Comparing methods with experiment: net moment

### MnFeCoSn (F-43m)
| source | value | notes |
|---|---|---|
| DFT (r2SCAN) | 1.512 μB/atom | calculated |
| DFT (LDA) | 1.033 μB/atom | calculated |
| DFT (PBEsol) | 1.023 μB/atom | calculated |
| DFT (PBE) | 1.024 μB/atom | calculated |
| optB88-vdW | 1.022 μB/atom | calculated |
| lab | 1.025 μB | saturation moment per atom, 5 K, SQUID-VSM magnetometry |

### NdRh2Ge2 (I4/mmm)
| source | value | notes |
|---|---|---|
| MS1 | 0.642 μB/atom | calculated |
| PBEsol+SOC | 0.691 μB/atom | calculated |
| hybrid DFT (HSE06) | 0.759 μB/atom | calculated |
| DFT (r2SCAN) | 0.664 μB/atom | calculated |
| lab | 0.518 μB | saturation moment per atom, in a saturating field, 4.2 K, extraction magnetometry |

### alpha-LiFe5O8
| source | value | notes |
|---|---|---|
| DFT (r2SCAN) | 0.357 μB/atom | calculated |
| r²SCAN+U | 0.357 μB/atom | calculated |
| lab | 0.34 μB | saturation moment per atom, absolute saturation, 0 K |

### Sr2IrO4 (I41/acd)
| source | value | notes |
|---|---|---|
| DFT (r2SCAN) | 0.141 μB/atom | calculated |
| lab | 0.0071 μB | saturation moment per atom, polycrystal, 5 K, weak ferromagnet, value at 70 kOe, magnetometry |
| lab | 0.02 μB | saturation moment per atom, weak ferromagnetic net moment from canted spins |

### inverse Heusler Mn2CoGa (F-43m)
| source | value | notes |
|---|---|---|
| DFT (PBE) | 0.502 μB/atom | calculated |
| lab | 0.512 μB/atom | at 2 K, by magnetometry, on a single crystal |
| lab | 0.505 μB | saturation moment per atom, polycrystal, SQUID magnetometry at 5 K in 5 T |

### Mn2CoGa (F-43m)
| source | value | notes |
|---|---|---|
| mBEEF | 2.002 μB/atom | calculated |
| hybrid DFT (HSE06) | 2.515 μB/atom | calculated |
| PBEsol+SOC | 1.81 μB/atom | calculated |
| AM05 | 1.689 μB/atom | calculated |
| rSCAN | 1.995 μB/atom | calculated |
| MS-PBEl | 2 μB/atom | calculated |
| LAK | 1.994 μB/atom | calculated |
| DFT (r2SCAN) | 0.48 μB/atom | calculated |
| lab | 0.5125 μB | saturation moment per atom, polycrystal, 5 K, SQUID VSM magnetisation |
| lab | 0.525 μB | saturation moment per atom, 5 K, magnetometry |
| lab | 0.512 μB/atom | at 2 K, by magnetometry, on a single crystal |
| lab | 0.505 μB | saturation moment per atom, polycrystal, SQUID magnetometry at 5 K in 5 T |

### antiperovskite Mn3InN
| source | value | notes |
|---|---|---|
| DFT (r2SCAN) | 0.702 μB/atom | calculated |
| LDA (VWN) | 1.659 μB/atom | calculated |
| MS2 | 1.865 μB/atom | calculated |
| hybrid DFT (HSE06) | 2.573 μB/atom | calculated |
| r²SCAN+SOC | 2.096 μB/atom | calculated |
| DFT (PBEsol) | 0.635 μB/atom | calculated |
| r²SCAN+rVV10 | 0.694 μB/atom | calculated |
| DFT (LDA) | 0.564 μB/atom | calculated |
| lab | 0.618 μB | saturation moment per atom, perovskite, ferromagnetic, per Mn atom |

### GdNi4B (P6/mmm)
| source | value | notes |
|---|---|---|
| DFT (r2SCAN) | 1.173 μB/atom | calculated |
| PBE+U | 1.172 μB/atom | calculated |
| lab | 1.23 μB | saturation moment per atom |
| lab | 1.17 μB | saturation moment per atom |

### TiFeCoSi (F-43m)
| source | value | notes |
|---|---|---|
| r²SCAN+SOC | 0.25 μB/atom | calculated |
| DFT (PBEsol) | 0.25 μB/atom | calculated |
| OFR2 | 0.25 μB/atom | calculated |
| DFT (r2SCAN) | 0 μB/atom | calculated |
| BEEF-vdW | 0.25 μB/atom | calculated |
| WC | 0.25 μB/atom | calculated |
| vdW-DF | 0.25 μB/atom | calculated |
| DFT (PBE) | 0.25 μB/atom | calculated |
| lab | 0.3108 μB | saturation moment per atom, magnetometry |

### MnCoGe (P63/mmc)
| source | value | notes |
|---|---|---|
| DFT (PBE) | 0.924 μB/atom | calculated |
| hybrid DFT (HSE06) | 1.493 μB/atom | calculated |
| WC | 0.929 μB/atom | calculated |
| DFT (LDA) | 0.88 μB/atom | calculated |
| DFT (r2SCAN) | 1.449 μB/atom | calculated |
| PBEsol+SOC | 0.951 μB/atom | calculated |
| SOGGA | 0.955 μB/atom | calculated |
| HSEsol | 1.487 μB/atom | calculated |
| lab | 0.9267 μB | saturation moment per atom, hexagonal Ni2In-type, literature measurement |
| lab | 0.9 μB | saturation moment per atom, Ni2In type |
| lab | 0.92 μB | saturation moment per atom, Ni2In type, approximate |

### NpOs2 (Fd-3m)
| source | value | notes |
|---|---|---|
| DFT (LDA) | 0 μB/atom | calculated |
| DFT (r2SCAN) | 1.04 μB/atom | calculated |
| DFT (PBE) | 0 μB/atom | calculated |
| PBEsol+SOC | 0.002 μB/atom | calculated |
| WC | 0 μB/atom | calculated |
| DFT (PBEsol) | 0 μB/atom | calculated |
| hybrid DFT (HSE06) | 0 μB/atom | calculated |
| lab | 0.13 μB | saturation moment per atom, 0 K |
| lab | 0.147 μB/atom | extrapolated to zero field, by magnetisation measurements, on a polycrystal |
| lab | 0.1467 μB | saturation moment per atom, bulk magnetization |

### γ′-Fe4N
| source | value | notes |
|---|---|---|
| PBE0 | 2.282 μB/atom | calculated |
| revTPSS | 2 μB/atom | calculated |
| DFT (r2SCAN) | 2.18 μB/atom | calculated |
| DFT (LDA) | 2.03 μB/atom | calculated |
| DFT (PBE) | 1.994 μB/atom | calculated |
| DFT (PBEsol) | 1.542 μB/atom | calculated |
| hybrid DFT (HSE06) | 2.261 μB/atom | calculated |
| OFR2 | 2.05 μB/atom | calculated |
| lab | 1.78 μB | saturation moment per atom, 0 K, absolute saturation |
| lab | 1.77 μB | saturation moment per atom, γ′, antiperovskite, 0 K |
| lab | 1.74 μB | saturation moment per atom, γ' perovskite-type, powder, 80 K, saturation magnetization |

### L21 Co2MnGa
| source | value | notes |
|---|---|---|
| rev-vdW-DF2 | 1.017 μB/atom | calculated |
| LAK | 1.324 μB/atom | calculated |
| DFT (PBEsol) | 1.018 μB/atom | calculated |
| r²SCAN-L | 1.041 μB/atom | calculated |
| optB86b-vdW | 1.018 μB/atom | calculated |
| RPBE | 1.043 μB/atom | calculated |
| DFT (r2SCAN) | 1.1 μB/atom | calculated |
| DFT (PBE) | 1.027 μB/atom | calculated |
| lab | 1.012 μB | saturation moment per atom, L21 full Heusler (Cu2MnAl type), magnetometry |

### Co3B (Pnma)
| source | value | notes |
|---|---|---|
| SCAN+rVV10 | 1.038 μB/atom | calculated |
| hybrid DFT (HSE06) | 1.241 μB/atom | calculated |
| DFT (r2SCAN) | 1.062 μB/atom | calculated |
| DFT (PBEsol) | 0.846 μB/atom | calculated |
| r²SCAN+rVV10 | 1.032 μB/atom | calculated |
| DFT (LDA) | 0.774 μB/atom | calculated |
| optB86b-vdW | 0.82 μB/atom | calculated |
| DFT (PBE) | 0.887 μB/atom | calculated |
| lab | 0.84 μB | saturation moment per atom, Fe3C type, bulk magnetic measurements |
| lab | 0.833 μB | saturation moment per atom, Fe3C type |

### glaserite-type Na3Fe(PO4)2
| source | value | notes |
|---|---|---|
| DFT (r2SCAN) | 0.357 μB/atom | calculated |
| r²SCAN+U | 0 μB/atom | calculated |
| PBE+U | 0.357 μB/atom | calculated |
| lab | 0.375 μB | saturation moment per atom, powder, in a saturating field, 1.4 K, pulsed-field magnetisation to 50 T |

### GdCo5 (P6/mmm)
| source | value | notes |
|---|---|---|
| SCAN | 2.483 μB/atom | calculated |
| WC | 2.339 μB/atom | calculated |
| DFT (r2SCAN) | 0.123 μB/atom | calculated |
| DFT (PBE) | 2.337 μB/atom | calculated |
| DFT (LDA) | 2.402 μB/atom | calculated |
| DFT (PBEsol) | 2.304 μB/atom | calculated |
| LAK | 2.548 μB/atom | calculated |
| lab | 0.217 μB | saturation moment per atom, CaCu5 type, 1.4 K |
| lab | 0.2 μB | saturation moment per atom, hexagonal, 0 K |